gallium(III) sulfide (P2_1/c)
functional: r²SCAN+D4
average volume per atom: 22.9 Å³/atom
measured: Ga2S3 (Cc): volume = 21.34 Å³/atom (294 K, diffraction)

Pd3Pb2S2 (Pmma)
functional: DFT (PBE)
magnetic moment per atom: 0.00 μB per atom

YGe2 (I4_1/amd)
functional: r2SCAN meta-GGA
E_form: -0.57 eV atom⁻¹

Fe2MnLiO4 (P-1)
functional: r²SCAN+U
E_form: -1.80 eV atom⁻¹

Na2OHI (Pnma)
functional: DFT (PBE)
average volume per atom: 28.1 Å³/atom

W5V5Ge2C8 (R3m), ISPIN = 1
functional: r2SCAN meta-GGA
E_form: -0.32 eV atom⁻¹

FeRb2I3Br (P2_1)
functional: r²SCAN+U
mass per unit volume: 3.38 g/cm^3
energy relative to competing phases: 26 meV/atom

RbAlSe2O8 (C2/m)
functional: HSE06 hybrid DFT
computed bandgap energy: 5.67 eV